Cu₂Ta₄O₁₁ (space group #15) by HSE06 → calculated minimum direct energy gap 2.85 eV, calculated E_gap with SO coupling 2.55 eV, density 8.19 g/cm3, signed distance to the hull of all other phases (positive above) 20 meV/atom
lithium borocarbide (LiBC) (space group #194) by r2SCAN → r2SCAN-calculated ε_inf 10.10
MgZn₇O₈ (space group #8) by HSE06 → formation energy per atom -1.7 eV/atom
Li₂Pt₂Ga₃Si (space group #115), (1 0 1) facet by r2SCAN → surface energy γ 0.7 J m-2
MnN (space group Fm-3m), no spin by r2SCAN → calculated band-gap energy 0.0 eV
CaB₂C₂ (space group #127) by r2SCAN → shear modulus 95 GPa, E 234 GPa
KSrLaV₂O₈ (space group #160) by r2SCAN → calculated band-gap energy 3.7 eV
LaNiPdP₂ (space group #129), (1 1 2) facet, NM calculation by r2SCAN → surface energy γ 1.1 J m-2
BaZnGeO4 (space group P1) by r2SCAN → volume per atom 16 Å³ per atom
Te6S3O20 (space group Pmn21) by r2SCAN+D4 → formation energy per atom -1.2 eV/atom
strontium monogermanide (SrGe) (space group #14) by r2SCAN → calculated band-gap energy 0.5 eV
Ba₃Cu₄P₂ (space group #164), (10-12) facet by r2SCAN+rVV10 → surface energy γ 0.8 J m-2
RbHf₂Zr₃N₆ (space group #164) by r2SCAN → bulk modulus 183 GPa
CaAuSb (space group #186), compare: elements by PBEsol → V0 (PBEsol) 23.71 Å³ per atom, PBEsol formation energy -0.840 eV/atom [observed: CaAuSb (P63/mmc): volume = 23.85 Å³/atom (diffraction)]
AgRhS₂ (space group #166) by r2SCAN+rVV10 → formation energy per atom -0.5 eV/atom
Bi₂Sc₃SbO₁₂ (space group #13) by r2SCAN+rVV10 → formation energy per atom -2.3 eV/atom
HfNi₁₂Zn₃ (space group #229), (1 0 0) facet by r2SCAN → surface energy γ 2.3 J m-2
Na₃BeZn₂P₃ (space group #63) by r2SCAN → formation energy per atom -0.6 eV/atom
RbAlTiO₄ (space group #173) by r2SCAN+rVV10 → volume per atom 17 Å³ per atom
Rb₅CoSe₄ (space group #36), (1 3 1) facet by r2SCAN+rVV10 (remark: may be polar) → surface energy γ 0.3 J m-2
lanthanum orthoarsenate (LaAsO₄) (space group #88) by HSE06 → calculated minimum direct energy gap 6.26 eV
Rb2CaSbO3F3 (space group R3m) by r2SCAN → density 4.56 g/cm3, signed distance to the hull of all other phases (positive above) 113 meV/atom, cohesive energy of the solid 4.35 eV/atom
Ti₆CuHgC₃Bi (space group #160) by r2SCAN (remark: the magnetic order is undecided) → magnetic moment per atom 0.1 μ_B/atom
SrZrAsN (space group #129) by r2SCAN → volume per atom 23 Å³ per atom